With DFT (r2SCAN), we obtain for CdF₆InMo (space group P312) (remark: without LO-TO splitting) a highest zone-center phonon of 483 cm⁻¹. Calculations on BaNiO3 (space group P63mc) (+2.4% uniaxial strain along [1-100]) with DFT (r2SCAN) (remark: doubtful) yield a volume of 13 Å³ per atom. When unstrained BaNiO3 (P63mc) is measured, the volume is 13.20 Å³/atom (diffraction). Calculations on AuB (space group P4/nmm) (in the unit cell of IrB) with DFT (r2SCAN) yield a calculated band gap of 0.0 eV. With DFT (r2SCAN), we obtain for LiCd2InTe4 (space group I-42m) an electron effective mass of 0.16 electron masses. With vdW-DF2, we obtain for AlAu₂Ta (space group P6₃/mmc) a density of states within about 0.2 eV of the Fermi level of 0.665 states/eV per atom. With r2SCAN+SOC, we obtain for GePt (space group R3̄m) a volume of 18 Å³ per atom. Measurements on GePt (Pnma) find a volume of 16.14 Å³/atom (diffraction). Calculations on BeCd₃STe₃ (space group R3m) with DFT (r2SCAN) (remark: without LO-TO splitting) yield a highest zone-center phonon of 460 cm⁻¹. Calculations on CaNZn (space group P4₂/mmc) with SevenNet-l3i5 (machine-learned potential) yield a lowest optical phonon at the zone centre (negative if imaginary) of 57.50 cm⁻¹. Calculations on V2Al5Zn (space group Cmmm) with AM05 yield a density of states within about 0.4 eV of the Fermi level of 0.468 states/eV per atom. Calculations on Hf2ZrSe2Te4 (space group P3m1) (+0.8% uniaxial strain along [11-20]) with DFT (LDA) yield a density of states within about 0.2 eV of the Fermi level of 0.235 states/eV per atom. Calculations on Mo₃Ni₂ (space group C2/m) with DFT (r2SCAN) yield a lowest optical phonon at the zone centre (negative if imaginary) of 130.4 cm⁻¹. Calculations on Ga3B2P3Sb2 (space group R3m) (+1% biaxial strain in the (0001) plane) with PET-OMAD-S (machine-learned potential) yield a volume of 19 Å³ per atom.